| formula | symmetry | case | method | remark | highest phonon wavenumber at q = 0 (without LO–TO splitting) [cm⁻¹] | observed |
|---|---|---|---|---|---|---|
| PtBaNa2O4 | I-4m2 | - | r²SCAN | without LO-TO splitting | 696 | - |
| hexagonal Mn3Ge | P63/mmc | +1.6% biaxial strain in the (0001) plane | GGA-PBEsol | without LO-TO splitting | 314 | - |
| PbGeSTe | Cm | - | GGA-PBEsol | without LO-TO splitting | 233 | - |
| Gd2S3-type Sc2O3 | Pnma | - | r²SCAN | without LO-TO splitting | 682 | Sc2O3 (Ia-3): highest zone-centre phonon 669 cm⁻¹ (powder, Raman) |
| AlCsTe2 | C2/c | - | r2SCAN+D3(BJ) | without LO-TO splitting | 361 | - |
| rhombohedral BaTiO3 | R3m | +0.75% uniaxial strain along [11-20] | GGA-PBEsol | without LO-TO splitting | 518 | unstrained BaTiO3 (R3m): highest zone-centre phonon 522 cm⁻¹ (single crystal, Raman scattering) |
| Al2CuTi | P4/mmm | - | GGA-PBEsol | without LO-TO splitting | 382 | - |
| Sn3Cu2La | P6/mmm | - | GGA-PBEsol | without LO-TO splitting | 200 | - |
| SrO2 | Cmcm | -2% uniaxial deformation along [100] | GGA-PBEsol | without LO-TO splitting | 898 | unstrained SrO2 (I4/mmm): highest zone-centre phonon 865 cm⁻¹ (powder, Raman) |
| Zr3SSe5 | P3m1 | - | r2SCAN+rVV10 | without LO-TO splitting | 314 | - |
| BaNiSn2 | R-3m | on the lattice of BaPdSn2 | r²SCAN | without LO-TO splitting | 141 | - |
| Nb3NaO8 | C2/c | - | HSE06 | without LO-TO splitting | 922 | - |
| Hg2SiGePAs3 | P1 | - | r²SCAN | without LO-TO splitting | 431 | - |
| Ga4InPSb4 | R3m | - | r²SCAN | without LO-TO splitting | 315 | - |
| Hf2Se3Te | P3m1 | -2.25% uniaxial deformation along [1-100] | r2SCAN+D3(BJ) | without LO-TO splitting | 228 | - |
| AlNiCoNb | F-43m | at 1.5 GPa | SevenNet-l3i5 (machine-learned potential) | without LO-TO splitting | 242 | - |